Simulation summary

Ga4PAs2Sb (Cm) by PET-MAD-S 1.6+D3(BJ) (machine-learned potential) -> lowest optical phonon at the zone centre (negative if imaginary) 57.62 cm⁻¹
NbBiBa2O6 (P4/mmm) by CHGNet 0.3.0 (machine-learned potential) -> lowest optical phonon at the zone centre (negative if imaginary) -311.8 cm⁻¹
2H-Ge, (0001)-plane biaxial strain: +1.5% by r2SCAN -> lowest optical phonon at the zone centre (negative if imaginary) 57.46 cm⁻¹
YB6 (Pm-3m) by r2SCAN -> lowest optical phonon at the zone centre (negative if imaginary) 116.1 cm⁻¹
Al4Te3 (R-3m) by PBE+D3(BJ) -> lowest optical phonon at the zone centre (negative if imaginary) 60.60 cm⁻¹
Ga2O3 (C2/c), on the lattice of Al2O3 by PBEsol -> lowest optical phonon at the zone centre (negative if imaginary) 103.6 cm⁻¹, mean electronic relative permittivity 3.477, long-wavelength refractive index (mean over directions) 1.865 [experiment: unstrained Ga2O3 (β, C2/m): electronic permittivity 3.53, refractive index 1.9 (approximate, near infrared)]
ordered CdTe0.5Se0.5 (P-4m2), -4.5% biaxial strain in (001), no Poisson relaxation by PBE -> lowest optical phonon at the zone centre (negative if imaginary) 22.62 cm⁻¹
SnO2 (P3121) by PBE -> lowest optical phonon at the zone centre (negative if imaginary) 94.33 cm⁻¹, mean electronic relative permittivity 3.655, long-wavelength refractive index (mean over directions) 1.912 [experiment: SnO2 (P42/mnm): refractive index 2 (mean index); SnO2 (rutile, P42/mnm): electronic permittivity 4 (directional average)]
HfSiO4 (F-43m) by PET-OMat-S (machine-learned potential) -> lowest optical phonon at the zone centre (negative if imaginary) 41.89 cm⁻¹
D022 Al3V (I4/mmm), (001)-plane biaxial strain: +1.2% by PBEsol -> lowest optical phonon at the zone centre (negative if imaginary) 216.9 cm⁻¹
ordered Ti0.5Zr0.5O2 (Cmmm), in the unit cell of HfZrO4 by SevenNet-l3i5 (machine-learned potential) -> lowest optical phonon at the zone centre (negative if imaginary) -301.0 cm⁻¹
α-cristobalite SiO2, [001], [100] shear strain component = +6.75% by LDA -> lowest optical phonon at the zone centre (negative if imaginary) 33.45 cm⁻¹, mean electronic relative permittivity 2.321, long-wavelength refractive index (mean over directions) 1.524 [experiment: unstrained SiO2 (P43212): electronic permittivity 2.202 (along c); unstrained SiO2 (low-cristobalite, P41212): refractive index 1.484 (at 589 nm, 298 K, synthetic, mean index, white light, immersion)]
YAlN2 (P3m1), on the lattice of InAlN2 by PBEsol -> lowest optical phonon at the zone centre (negative if imaginary) 145.5 cm⁻¹
ThSb2 (P4/nmm) by PBEsol -> lowest optical phonon at the zone centre (negative if imaginary) 48.13 cm⁻¹
CsI (Fm-3m), +1.5% biaxial strain in the (001) plane by r2SCAN -> lowest optical phonon at the zone centre (negative if imaginary) 55.08 cm⁻¹
B2 AgMg (Pm-3m), (111)-plane biaxial strain: -0.75% by EAM (force field) -> lowest optical phonon at the zone centre (negative if imaginary) 232.8 cm⁻¹
Zr2C (R-3m), in the unit cell of Ti2C by PBEsol -> lowest optical phonon at the zone centre (negative if imaginary) 219.8 cm⁻¹
tetragonal perovskite TiPbO3, [100] axis strained uniaxially by +3% by PBE -> lowest optical phonon at the zone centre (negative if imaginary) 92.45 cm⁻¹
PdFe4 (I4/mmm) by EAM (force field) -> lowest optical phonon at the zone centre (negative if imaginary) 136.2 cm⁻¹
InSc2YN4 (I4/mmm), [110], [001] shear strain component = +2.25% by r2SCAN -> lowest optical phonon at the zone centre (negative if imaginary) 140.5 cm⁻¹
WTa (Cmmm), -3.6% biaxial strain in (100), no Poisson relaxation by EAM (force field) -> lowest optical phonon at the zone centre (negative if imaginary) 97.88 cm⁻¹
Zn3MgCa2O6 (R3) by SevenNet-l3i5 (machine-learned potential) -> lowest optical phonon at the zone centre (negative if imaginary) 100.8 cm⁻¹
Si-III, at 1.5 GPa by r2SCAN -> lowest optical phonon at the zone centre (negative if imaginary) 174.1 cm⁻¹
W3HfGe2Si6 (Cm) by PET-MAD-S 1.6 (machine-learned potential) -> lowest optical phonon at the zone centre (negative if imaginary) 100.3 cm⁻¹
CuAl (P-6m2), [1-100] axis strained by +2%, remaining dimensions unchanged by PBEsol -> lowest optical phonon at the zone centre (negative if imaginary) 180.3 cm⁻¹
AlGa2In3N6 (P3m1) by GFN1-xTB (tight binding) -> lowest optical phonon at the zone centre (negative if imaginary) 37.82 cm⁻¹
tetragonal PtS, +1.5% biaxial strain in (100), no Poisson relaxation by GFN1-xTB (tight binding) -> lowest optical phonon at the zone centre (negative if imaginary) 74.82 cm⁻¹
Hf2TiSi6 (C222) by PET-OMat-S (machine-learned potential) -> lowest optical phonon at the zone centre (negative if imaginary) 87.47 cm⁻¹
Na2HCl (R-3m) by PBEsol -> lowest optical phonon at the zone centre (negative if imaginary) 130.9 cm⁻¹
hcp Cu, [11-20] axis strained uniaxially by +1% by GFN1-xTB (tight binding) -> lowest optical phonon at the zone centre (negative if imaginary) 65.59 cm⁻¹
ZnGeCl6, free-standing 2D crystal by CHGNet 0.3.0 (machine-learned potential) -> lowest optical phonon at the zone centre (negative if imaginary) 68.38 cm⁻¹
Ni3Co3Fe2 (Pmmm) by MEAM (force field) -> lowest optical phonon at the zone centre (negative if imaginary) 144.1 cm⁻¹